DFT results

K3SbS4 (Cmc2_1) by AM05 => a-axis lattice constant 10.788 Å, unit-cell edge length b 11.481 Å, lattice constant c 7.760 Å [measured: a = 10.712, b = 11.289, c = 7.705 Å (diffraction, on the paper's own axes)]
C15 HfV2 (Fd-3m) by rVV10 => a-axis lattice constant 7.344 Å [measured: a = 7.388 Å (polycrystal, powder X-ray diffraction)]